DFT results

When Pt2CuAl4 [R-3m] is calculated with MACE-MPA-0 (machine-learned potential), the single-crystal elastic constant C44 is 35.96 GPa, the Voigt-Reuss-Hill Poisson ratio ν_VRH is 0.361, the isotropic aggregate V_P is 4.701 km/s, the v_t (polycrystal) is 2.194 km/s and the Debye characteristic temperature from elastic data is 296.6 K.
We ran rVV10 on CS2 [#136] and found that its min. optical phonon freq. at Γ (imag. as negative) is 58.57 1/cm.
In experiments on unstrained Fe0.5Ni0.5 (alloy, Fm-3m), the saturation moment per atom is 1.69 μB (experimental value quoted from Swartzendruber et al.). We ran DFT-r2SCAN on L10 NiFe [P4/mmm] (+2.25% shear strain between [100] and [001]) and found that its total magnetic moment per atom is 1.8 μ_B/atom.
We ran r2SCAN+D3(BJ) on VPt3Se6Te2 [#156] (-1% uniaxial strain along [11-20]) and found that its near-E_F spin polarization is 44.34 %, its largest local spin magnetic moment μ_spin is 1.832 μB, its strain energy per atom is -2.795 meV per atom and its uniaxial tensile stress (negative in compression) is -0.474 GPa.